PET-OMat-S (machine-learned potential) run on W2V3 in C2/m finished: G_Hill = 53.50 GPa, Young's modulus (Voigt–Reuss–Hill average) = 148.4 GPa, Poisson's ratio from the Hill-averaged bulk and shear moduli = 0.387, polycrystalline longitudinal sound velocity = 4.936 km s⁻¹, polycrystalline transverse sound velocity = 2.120 km s⁻¹, elastic-constant Debye temperature TD = 292.3 K
SevenNet-l3i5 (machine-learned potential) run on yttrium zirconate in Fd-3m, +3.6% uniaxial strain parallel to [001] finished: mean atomic volume = 13.8 Å³/atom
SevenNet-0 (machine-learned potential) run on OsCdCl6 in R-3 (remark: without LO-TO splitting) finished: highest phonon wavenumber at q = 0 (without LO–TO splitting) = 335 cm⁻¹
r2SCAN run on InNiTi6 in Pm-3, external pressure of 1.5 GPa finished: calculated band gap Eg = 0.00 eV
SOGGA run on PtHfSr2O6 in C2/m, external pressure of 20 GPa (remark: doubtful) finished: hole conductivity effective mass (directional harmonic mean) = 2.955 m_0
PBEsol run on FeLa2LiO6 in R-3 (remark: not the ground state) finished: hole conductivity effective mass (directional harmonic mean) = 1.272 m_0, maximum atom-resolved spin moment = 2.230 μ_B
GFN1-xTB (tight binding) run on 4H-silicon carbide, [1-100]–[0001] shear strain: +2.4% finished: hole conductivity effective mass (directional harmonic mean) = 1.006 m_0, ΔE vs. the undeformed cell = 2.317 meV atom⁻¹, shear stress σs = 2.733 GPa [experimental value: unstrained SiC (4H, P63mc): hole mass 1 m_e (density-of-states)]
evGW@r2SCAN run on ZrAg2Cl6 in R-3 finished: calculated direct band gap = 5.644 eV
TM run on Al10Cu2PtAg3 in Amm2 finished: calculated band gap Eg = 0.00 eV
PBEsol+D3(BJ) run on Rb2Cu2STe in Amm2 (remark: doubtful: it includes the strain energy of another functional's geometry) finished: heat of formation = -0.53 eV per atom
HISS run on Ge2C3 in Imma finished: density of states within about 0.2 eV of the Fermi energy = 0.189 states/eV per atom
rVV10 run on C16H4Br4N4 in P-1 finished: mean atomic volume = 13.3 Å³/atom
HSE06 run on AlGa5B2N8 in P3m1, external pressure of 12 GPa finished: calculated direct band gap = 4.304 eV, hole conductivity effective mass (directional harmonic mean) = 0.680 m_0
PBEsol run on GaMn5 in Cmmm (remark: without LO-TO splitting) finished: highest phonon wavenumber at q = 0 (without LO–TO splitting) = 320 cm⁻¹
MACE-MPA-0 (machine-learned potential) run on Pt5Pd3Nb in Imm2 (remark: without LO-TO splitting) finished: highest phonon wavenumber at q = 0 (without LO–TO splitting) = 191 cm⁻¹
PBEsol+DMFT run on Cr4Zn2CP in P-3m1 finished: calculated band gap Eg = 0.00 eV
MACE-MPA-0 (machine-learned potential) run on ZnFeMnW in F-43m finished: mean atomic volume = 13.1 Å³/atom
r2SCAN+rVV10 run on Pb4GeS2Se3 in R-3m, under biaxial strain of -1.5% in the (11-20) plane, other dimensions fixed finished: calculated band gap Eg = 0.30 eV
LDA run on AsCl3 in R-3, at 6 GPa (remark: doubtful: it relaxed to a cell whose proportions differ from the given one's by over 8%) finished: mean atomic volume = 19.8 Å³/atom
PET-OMat-S (machine-learned potential) run on SnTi3 in Pm-3m, (110)-plane biaxial strain: +1.2% finished: mean atomic volume = 18.3 Å³/atom
BEEF-vdW run on MoHfS2Te2 in P-6m2 finished: mean atomic volume = 25.4 Å³/atom
PET-MAD-S 1.6 (machine-learned potential) run on ZrIrPb in P-62m finished: C44 = 66.89 GPa, Poisson's ratio from the Hill-averaged bulk and shear moduli = 0.420, polycrystalline longitudinal sound velocity = 3.672 km s⁻¹, polycrystalline transverse sound velocity = 1.361 km s⁻¹, elastic-constant Debye temperature TD = 169.1 K
PBEsol run on Co7Mo6 in R-3m, +2.4% uniaxial strain parallel to [0001] finished: mean atomic volume = 12.4 Å³/atom [experimental value: unstrained Co7Mo6 (R-3m): volume 12.90 Å³/atom (diffraction)]
SevenNet-0 (machine-learned potential) run on PdCoSi in P4/nmm finished: bulk modulus = 183 GPa